Computed values

orthorhombic Ho2 Rh3 Sn5 [Cmc2_1]
functional: DFT-r2SCAN
bulk elastic modulus: 112 GPa

hexagonal Ba3 Cr1 N3 [P6_3/m]
functional: fully quasi-harmonic phonons in HSE06 (with r²SCAN's k-mesh correction)
mean linear thermal expansivity at T = 300 K from fully quasi-harmonic HSE06 phonons: 14.5 ppm/°C

monoclinic Cr1 P1 S2 Se2 [C2/m]
functional: r²SCAN+rVV10
site magnetic moment (max.): 2.77 Bohr magnetons
μ0M: 0.00 T
energy of the lowest non-ferromagnetic order relative to the ferromagnetic state: -2 meV per magnetic atom

orthorhombic Mg2 Pd1 Sr1 [Cmcm], (041) face
functional: r²SCAN+rVV10
surface energy γ: 0.81 J/m2

monoclinic arsenic telluride
functional: r²SCAN+rVV10
mean atomic volume: 29.4 Å³ per atom
experiment: volume 28.47 Å³/atom (diffraction)

trigonal Al1 Ca1 H1 Si1 [P3m1]
functional: r²SCAN+rVV10 with independent particles and HSE06's gap, at long wavelengths
Δn(ω→0) in the IPA: 0.223
index of refraction n(λ → ∞) at the independent-particle level: 3.46

orthorhombic O5 Sc2 Sr2 [Pbam]
functional: DFT-r2SCAN
electronic part of the relative permittivity at the r²SCAN level: 3.85

orthorhombic Al1 O5 Ti2 [Cmcm]
functional: HSEsol
site magnetic moment (max.): 0.59 Bohr magnetons
μ0M: 0.00 T
energy of the lowest non-ferromagnetic order relative to the ferromagnetic state: -6 meV per magnetic atom

tetragonal Be2 Cu1 Ga1 Se4 [I-42m], (102) face
functional: r²SCAN+rVV10
valence band maximum below the vacuum level: 5.25 eV

spinel hafnium(IV) nitride, (100) face
functional: DFT-r2SCAN
valence band maximum below the vacuum level: 4.69 eV

tetragonal Ag1 Ga1 Se4 Sn1 [I-4]
functional: an optimally tuned hybrid (PBE-based, with a spin-orbit correction)
calculated Eg^dir − Eg (optimally tuned hybrid): 0.00 eV

trigonal Al4 C1 N3 Ti8 [P-3m1]
functional: r²SCAN+rVV10, for the best-conducting or the mean polarisation
remark: above a zero of ε1 at 0.95 eV that is too damped to count
ħω_p of the lowest plasmon (most conductive polarisation or polarisation average): 16.14 eV